{"compound": "EuAl2O(BO3)2", "space_group": "R32", "method": "HSE06 hybrid DFT", "theoretical band gap [eV]": 2.83}
{"compound": "Ga4SnSb2Te", "space_group": "I-42m, no. 121", "method": "HSE06 hybrid DFT", "theoretical band gap [eV]": 0.79}
{"compound": "Ba2Y2Mn4O11", "space_group": "Cmmm, no. 65", "method": "HSE06 hybrid DFT", "theoretical band gap [eV]": 2.82}
{"compound": "GaIrCl6", "space_group": "C2", "method": "r2SCAN+rVV10", "theoretical band gap [eV]": 2.55}
{"compound": "RbDyS2", "space_group": "R-3m, no. 166", "method": "HSE06 hybrid DFT", "remark": "4f levels left out", "theoretical band gap [eV]": 3.19}
{"compound": "C8H8N2S2", "space_group": "P2_1/c, no. 14", "method": "HSE06 hybrid DFT", "theoretical band gap [eV]": 3.15}
{"compound": "K4AgZn3F12", "space_group": "Im-3m, no. 229", "method": "r2SCAN meta-GGA", "theoretical band gap [eV]": 0.23}
{"compound": "ZrRuAs", "space_group": "Pnma, no. 62", "method": "r2SCAN meta-GGA", "theoretical band gap [eV]": 0.00, "experiment": "ZrRuAs (Fe2P type, P-62m): band gap = 0 eV (a metal, no gap)"}
{"compound": "PbZn(SeO4)2", "space_group": "R-3, no. 148", "method": "HSE06 hybrid DFT", "theoretical band gap [eV]": 5.13}
{"compound": "CaPu2Cl8", "space_group": "C2/m, no. 12", "method": "HSE06 hybrid DFT", "theoretical band gap [eV]": 3.45}
{"compound": "Zn2NiTa2O8", "space_group": "C2/c, no. 15", "method": "r2SCAN+U", "theoretical band gap [eV]": 3.64}
{"compound": "Rb3KTc2O8", "space_group": "P-3m1", "method": "r2SCAN meta-GGA", "theoretical band gap [eV]": 0.13}
{"compound": "SrAl2O4", "space_group": "Ama2, no. 40", "method": "HSE06 hybrid DFT", "theoretical band gap [eV]": 5.56, "experiment": "SrAl2O4 (P21): band gap = 6.5 eV"}
{"compound": "Eu2Nb2O7", "space_group": "C2/m", "method": "r2SCAN meta-GGA", "theoretical band gap [eV]": 0.16}
{"compound": "Cs4Y3ScSe8", "space_group": "R-3m, no. 166", "method": "HSE06 hybrid DFT", "theoretical band gap [eV]": 2.48}
{"compound": "Nb2Sb2S7", "space_group": "Imm2, no. 44", "method": "HSE06 hybrid DFT", "theoretical band gap [eV]": 0.82}